* rutile (titania): r2SCAN meta-GGA unit-cell parameter a 4.597 Å, c-axis lattice parameter 2.954 Å, ρ_calc 4.250 g/cm³, average distance from each atom to its closest neighbor 1.948 Å, minimum distance from O to its nearest neighbors 1.948 Å, first-shell O bond distance (max.) 1.980 Å; vs expt.: a = 4.593 Å (rutile), density 4.3 g/cm³ (rutile, specific gravity)
* ordered Cd₀.₅Zn₀.₅Se (P-4m2), (001) biaxial strain, ε = -2%: r2SCAN meta-GGA unit-cell parameter a 4.065 Å, c-axis lattice parameter 6.117 Å, ρ_calc 5.516 g/cm³, average distance from each atom to its closest neighbor 2.503 Å, minimum distance from Se to its nearest neighbors 2.459 Å, first-shell Se bond distance (max.) 2.634 Å
* LaAgOSe (P4/nmm), under uniaxial strain of -2% in the [001] direction: r2SCAN meta-GGA unit-cell parameter a 4.150 Å, c-axis lattice parameter 9.232 Å, ρ_calc 7.136 g/cm³, average distance from each atom to its closest neighbor 2.576 Å, minimum distance from O to its nearest neighbors 2.393 Å, first-shell O bond distance (max.) 2.393 Å; vs expt.: unstrained LaAgOSe (P4/nmm): a = 4.125, c = 9.3 Å
* B2 iron monosilicide, external pressure of 12 GPa: r2SCAN meta-GGA unit-cell parameter a 2.692 Å, ρ_calc 7.145 g/cm³, average distance from each atom to its closest neighbor 2.331 Å, minimum distance from Fe to its nearest neighbors 2.331 Å, first-shell Fe bond distance (max.) 2.331 Å, volume change -3.967 %; vs expt.: FeSi (P213) at ambient pressure: density 6.1 g/cm³ (300 K); FeSi (Pm-3m): a = 2.77 Å (film, X-ray diffraction)
* ordered Mg₀.₈Zn₀.₂O (I4/m): r2SCAN meta-GGA unit-cell parameter a 6.663 Å, c-axis lattice parameter 4.208 Å, ρ_calc 4.313 g/cm³, average distance from each atom to its closest neighbor 2.088 Å
* InGa₄As₄Sb (R3m): r2SCAN meta-GGA unit-cell parameter a 4.126 Å, c-axis lattice parameter 51.04 Å, ρ_calc 5.397 g/cm³, average distance from each atom to its closest neighbor 2.503 Å
* Ti₂PtNiGe₂ (R3m), under uniaxial strain of +1% in the [0001] direction: r2SCAN meta-GGA unit-cell parameter a 4.081 Å, c-axis lattice parameter 20.31 Å, ρ_calc 8.412 g/cm³, average distance from each atom to its closest neighbor 2.464 Å, minimum distance from Ni to its nearest neighbors 2.426 Å, first-shell Ni bond distance (max.) 2.487 Å
* Cu₂SiSe₃ (Imm2): r2SCAN meta-GGA unit-cell parameter a 3.890 Å, b 11.55 Å, c-axis lattice parameter 5.534 Å, ρ_calc 5.239 g/cm³, average distance from each atom to its closest neighbor 2.327 Å, average distance d_avg from Si to the 4 nearest atoms 2.343 Å; vs expt.: Cu2SiSe3 (β, monoclinic, Cc): density 5.15 g/cm³
* LuCo₂ (I4₁/amd): DFT (PBEsol) (remark: doubtful) unit-cell parameter a 4.916 Å, c-axis lattice parameter 6.942 Å, ρ_calc 11.59 g/cm³, average distance from each atom to its closest neighbor 2.597 Å
* tungsten triselenide (Im-3): r2SCAN meta-GGA unit-cell parameter a 8.947 Å, ρ_calc 7.803 g/cm³, average distance from each atom to its closest neighbor 2.482 Å, minimum distance from W to its nearest neighbors 2.482 Å, first-shell W bond distance (max.) 2.482 Å
* Sn₄Te₄SSe₃ (Cm): rVV10 unit-cell parameter a 14.56 Å, b 8.467 Å, c-axis lattice parameter 5.664 Å, ρ_calc 5.969 g/cm³, average distance from each atom to its closest neighbor 2.874 Å, β (conventional cell) 92.47 degrees
* In3NPSb (Cm): DFT (PBEsol) unit-cell parameter a 6.954 Å, b 4.036 Å, c-axis lattice parameter 10.43 Å, ρ_calc 5.797 g/cm³, average distance from each atom to its closest neighbor 2.403 Å, average distance d_avg from P to the 4 nearest atoms 2.511 Å